Simulation summary

- triclinic niobium trisulphide: G0W0 with spin-orbit coupling computed band gap 1.10 eV [expt.: band gap 1.0 eV (photoconduction edge)]